Q: What does r²SCAN give for Pb3Sn2HgS6 (C2/m)?
A: The volume is 25.5 Å³/atom.

Q: What does r²SCAN+rVV10 give for C₄Cl₆Ge₂O₄Ru (#14) (at 2 GPa)?
A: The volume is 18.9 Å³/atom.
Experiment gives C4Cl6Ge2O4Ru (P21/c) at ambient pressure a volume of 22.58 Å³/atom (diffraction).

Q: What does PBEsol give for CoPdSi4 (R-3m)?
A: The volume is 14.1 Å³/atom.

Q: What does r²SCAN give for Co₅Cr₂Ta (#65)?
A: The volume is 11.3 Å³/atom.

Q: What does PET-MAD-S 1.6 (machine-learned potential) give for LuNb2Al4 (I4/mmm)?
A: The volume is 18.0 Å³/atom.

Q: What does MACE-MPA-0 (machine-learned potential) give for Sn₃Hg₃S₂Te₄ (#99)?
A: The volume is 29.7 Å³/atom.

Task: estimate the HSE06 result for MgB₂Te₄ (#87).
Answer: volume 26.4 Å³/atom

Task: estimate the PET-OMat-S (machine-learned potential) result for In₂AgAu₂Pd (#160).
Answer: volume 22.1 Å³/atom